AlB2-type Si₂Y by BLYP → lattice constant a 4.169 Å, lattice constant c 4.055 Å; vs experiment: a = 3.85, c = 4.14 Å (diffraction)
orthorhombic Ba₃Ho₂P₄S₁₆ (space group Pbcn, No. 60) by SCAN → lattice constant a 19.207 Å, lattice constant b 10.291 Å, lattice constant c 12.655 Å; vs experiment: a = 19.088, b = 10.248, c = 12.565 Å (293 K, diffraction, on the paper's own axes)
rock-salt PbSe (space group Fm3̄m, No. 225) by r2SCAN+rVV10 → lattice constant a 6.140 Å; vs experiment: a = 6.124 Å (cubic, 299 K)
inverse spinel Fe₂O₄Ti (space group Imma, No. 74) by HSEsol → lattice constant a 5.805 Å, lattice constant b 5.904 Å, lattice constant c 8.788 Å
delta-NTa by PBE+D3 → lattice constant a 4.385 Å; vs experiment: a = 4.336 Å (δ, NaCl type, 298 K)
CaAlSiN3 (space group Cc) by RPBE → lattice constant a 9.981 Å, lattice constant b 5.732 Å, lattice constant c 5.111 Å, cell angle β 90.07 degrees
B1 CNb by LAK → lattice constant a 4.510 Å; vs experiment: a = 4.47 Å (face centered cubic)
matlockite-type BiIO by GGA-PBE → lattice constant a 4.031 Å, lattice constant c 10.391 Å; vs experiment: a = 3.984, c = 9.128 Å (tetragonal)
monoclinic I₆Pb₅S₂ (space group C2/m, No. 12) by GGA-PBEsol → lattice constant a 14.331 Å, lattice constant b 4.406 Å, lattice constant c 14.571 Å; vs experiment: a = 14.338, b = 4.437, c = 14.552 Å (single crystal, single-crystal X-ray diffraction, on the paper's own axes)
zinc-blende MgS by r²SCAN → lattice constant a 5.654 Å; vs experiment: a = 5.62 Å (zincblende)
monoclinic P₂Se₅ (space group P2₁/c, No. 14) by HSEsol → lattice constant a 6.933 Å, lattice constant b 20.613 Å, lattice constant c 5.781 Å, cell angle β 114.02 degrees
Hf5Sn3 (space group P63/mcm) by HSE → lattice constant a 8.387 Å, lattice constant c 5.705 Å; vs experiment: a = 8.366, c = 5.708 Å (powder X-ray diffraction)
witherite (BaCO3) (space group Pnma) by revTPSS → lattice constant a 6.483 Å, lattice constant b 5.324 Å, lattice constant c 8.935 Å; vs experiment: a = 6.434, b = 5.316, c = 8.906 Å (diffraction, on the paper's own axes)
fcc Pb by PBE+D3 → lattice constant a 4.960 Å; vs experiment: a = 4.94 Å (fcc, 293 K)
olivine Mg₂O₄Si by vdW-DF-cx → lattice constant a 10.234 Å, lattice constant b 6.006 Å, lattice constant c 4.780 Å; vs experiment: a = 10.213, b = 5.985, c = 4.752 Å (295 K, diffraction, on the paper's own axes)
monoclinic CaO₅SiSn (space group C2/c, No. 15) by PBE+D3 → lattice constant a 6.708 Å, lattice constant b 8.949 Å, lattice constant c 7.183 Å, cell angle β 113.35 degrees; vs experiment: a = 6.668 Å (X-ray diffraction, on the paper's own axes)
δ-Er2S3 (space group P21/m) by GGA-PBE → lattice constant a 10.113 Å, lattice constant b 3.993 Å, lattice constant c 17.552 Å, cell angle β 98.61 degrees
tetragonal GeMnP₂ (space group I4̄2d, No. 122) by OFR2 → lattice constant a 5.506 Å, lattice constant c 10.510 Å
demicheleite-(I) (BiIS) by optB88-vdW → lattice constant a 8.615 Å, lattice constant b 4.197 Å, lattice constant c 10.493 Å; vs experiment: a = 8.513, b = 4.176, c = 10.262 Å (powder X-ray diffraction, on the paper's own axes)
PbCl2-type BaI₂ by MS2 → lattice constant a 8.931 Å, lattice constant b 5.348 Å, lattice constant c 10.740 Å; vs experiment: a = 8.922, b = 5.304, c = 10.695 Å (diffraction, on the paper's own axes)
hexagonal B₂Mg by GGA-PBEsol → lattice constant a 3.065 Å, lattice constant c 3.496 Å; vs experiment: a = 3.083, c = 3.52 Å (polycrystal, from 98% crystalline boron)
In4(P2S6)3 (space group P21/c) by revPBE+D3 → lattice constant a 6.605 Å, lattice constant b 10.459 Å, lattice constant c 18.051 Å, cell angle β 107.76 degrees
sillenite Bi₁₂O₂₀Si by HSEsol → lattice constant a 10.030 Å; vs experiment: a = 10.1 Å (cubic, single crystal)
alpha-Bi₂Mg₃ by vdW-DF2 → lattice constant a 4.799 Å, lattice constant c 7.743 Å; vs experiment: a = 4.675, c = 7.39 Å (hexagonal)